Simulation summary

crystal, space group, case, theory, average volume per atom [Å³ per atom], lab value
Sr2CaMgCd2Sb2As2, "Cm, #8", -, PBEsol, 27.0, -
TiNbCu4Al2, "P4/mmm, #123", (2+2) SL, PBEsol, 13.5, -
Hf2Nb2C2SeS, P-6m2, 1 + 1 superlattice, r²SCAN, 14.8, -
Fe2CoGa4, I4/mmm, -, PBEsol, 13.0, -
MoSi2-type Au2Al, I4/mmm, -, EAM (force field), 17.4, -
Ga4N2PAs, "Amm2, #38", -, PBEsol, 15.9, -
Zr2Si, "P4/nmm, #129", -, r²SCAN, 19.6, Zr2Si (I4/mcm): volume = 19.39 Å³/atom (diffraction)
Sc4SbAsS2, "R-3m, #166", (1+1) SL, PET-OMat-S (machine-learned potential), 20.3, -
MnPd2Ge, "Cmcm, #63", -, PBEsol, 14.8, -
CaAuBi, P63mc, -, PBEsol, 25.5, CaAuBi (F-43m): volume = 26.80 Å³/atom (diffraction)
ScCoBC, "Pmm2, #25", (2+2) SL, HSE06, 10.9, -
Pb2Sn4S4TeSe, "Cm, #8", (1+1) SL, PET-MAD-S 1.6 (machine-learned potential), 29.5, -
Hf4AgHgN2, "P-3m1, #164", (2+2) SL, r²SCAN, 16.3, -
Zr2Cu2SiGeP2, "P2_1/m, #11", (2+2) SL, r²SCAN, 15.4, -
Hf2Ta2WRu, "Pmm2, #25", (2+2) SL, r²SCAN, 17.8, -
NaLiSc2S4, "P3m1, #156", (2+2) SL, PBEsol, 18.7, -
SrNiPtGe, "P2/m, #10", (1+1) SL, PBEsol, 20.5, -
SrNiPdGaSi, "Pma2, #28", (2+2) SL, SevenNet-0 (machine-learned potential), 18.4, -
TaCoNiAl, "P3m1, #156", (3+3) SL, EAM (force field), 13.7, -
KO, "Cmce, #64", -, WC, 18.4, volume = 19.10 Å³/atom (diffraction)
V2Ru3Ir3, "R-3m, #166", (2+2) SL, SOGGA, 13.4, -
Nb6InSn, "P-4m2, #115", (2+2) SL, SevenNet-l3i5 (machine-learned potential), 19.0, -
Ti2MoRu4Ag, "P4/mmm, #123", -, r²SCAN, 14.8, -
MoWRhCo, "Pmmm, #47", (1+1) SL, PBEsol, 13.5, -
tetragonal scheelite BiVO4, "I4_1/a, #88", -, PBEsol, 12.6, BiVO4 (Pbcn): volume = 13.46 Å³/atom (diffraction)
SrNiS3, "P6_3/mmc, #194", -, r²SCAN, 20.3, -
CaLaGa4, "F-43m, #216", -, HSE12, 21.3, -
TaNb3Co2Ni2, "Cm, #8", (2+2) SL, r2SCAN+rVV10, 14.1, -
Ge2InGaBi2Se2, "P3m1, #156", (2+2) SL, rev-vdW-DF2, 29.4, -
Ag2SiSSe2, Cmc21, -, HSE06, 23.7, -
CdCN2, "R-3m, #166", -, BEEF-vdW, 14.0, volume = 13.10 Å³/atom (diffraction)
Sr2Au, "Fm-3m, #225", -, PET-OMat-S (machine-learned potential), 38.2, -